Simulation summary

At the DFT (PBEsol) level, Ag substituting for Au in PdAu (R-3m) (under +0.8% of biaxial strain in the (0001) plane ({111} on the underlying cubic axes), 6.25% Ag) (remark: doubtful) shows a density of states within about 0.4 eV of the Fermi energy of 0.655 states/eV per atom.
According to DFT (PBEsol), Sc substituting for Hf (Sc(Hf)) in rock-salt hafnium carbide (Fm-3m) (1 out of 16) has a density of states within about 0.4 eV of the Fermi energy of 0.153 states/eV per atom.
At the DFT (PBE) level, HfZr2N3 (C2/m) shows a density of states within about 0.4 eV of the Fermi energy of 0.330 states/eV per atom.
At the PBE+D3(BJ) level, As substituting for S (As(S)) (next to 2 Mo and 1 Sn) in SnMoS4 (Pmmn) (1 out of 16) shows a density of states within about 0.4 eV of the Fermi energy of 0.370 states/eV per atom.
According to rev-vdW-DF2, a neutral vacant Mo site (Va(Mo)) (site 2 of 4) in MoSTe (P3m1) (36 atoms per supercell) has a density of states within about 0.4 eV of the Fermi energy of 0.288 states/eV per atom.
At the AM05 level, ordered Ta0.5Nb0.5As0.25P0.75 (Pmm2) shows a density of states within about 0.4 eV of the Fermi energy of 0.225 states/eV per atom.
According to DFT-LDA, a neutral vacant C site (Va(C)) in Ti3CN2 (P-3m1) (24 atoms per supercell) has a density of states within about 0.4 eV of the Fermi energy of 0.384 states/eV per atom.
At the r2SCAN meta-GGA level, a neutral vacant Au site (Va(Au)) in AuCuSn2 (P-6m2) (32 atoms per supercell) (remark: doubtful) shows a density of states within about 0.4 eV of the Fermi energy of 0.304 states/eV per atom.
At the RPBE level, Sb substituting for Sn in SnGe3 (P3m1) (11.1% Sb) (remark: doubtful) shows a density of states within about 0.4 eV of the Fermi energy of 0.147 states/eV per atom.
At the DFT (PBE) level, Ag (Fm-3m) shows a density of states within about 0.4 eV of the Fermi energy of 0.301 states/eV per atom, a directionally averaged bare plasma frequency of 8.988 eV and a ⟨ρλ⟩ (orientational average) of 8.667 10⁻¹⁶ Ω m². Measurements on Ag (Fm-3m) find a plasma energy of 9 eV (approximate, Drude plasma energy).
According to revPBE, Pd substituting for Au (Pd(Au)) in SrAuSi3 (I4mm) (1 out of 5) has a density of states within about 0.4 eV of the Fermi energy of 0.301 states/eV per atom.
According to DFT (PBEsol), Ti4CN (I-4m2) has a density of states within about 0.4 eV of the Fermi energy of 0.589 states/eV per atom.
According to r2SCAN meta-GGA, Pt substituting for Co (Pt(Co)) (next to 12 Co) in FeCo3 (P4/mmm) (1 out of 24) has a density of states within about 0.4 eV of the Fermi energy of 0.746 states/eV per atom, a spin polarisation near the Fermi level of -66.53 %, a total spin moment per cell of 64.96 Bohr magnetons and a maximum spin magnetic moment on a single atom of 2.917 Bohr magnetons.
According to DFT (PBE), neutral antisite Cr on the W sublattice (Cr(W)) (next to 4 C and 2 N) in CrW3C2N2 (Fmm2) ((001) biaxial strain ε = -2.4% (indexed on the ordered crystal's axes), 24 atoms per cell) has a density of states within about 0.4 eV of the Fermi energy of 0.377 states/eV per atom.
According to LAK, Fe3Sn (Fm-3m) has a density of states within about 0.4 eV of the Fermi energy of 0.767 states/eV per atom, a spin polarisation near the Fermi level of -63.98 % and a maximum spin magnetic moment on a single atom of 2.966 Bohr magnetons. Measurements on Fe3Sn (P63/mmc) find an ordered moment of 2.2 μB (for Fe, saturation magnetisation).
At the TPSS level, TaWAs2 (Pmm2) shows a density of states within about 0.4 eV of the Fermi energy of 0.396 states/eV per atom.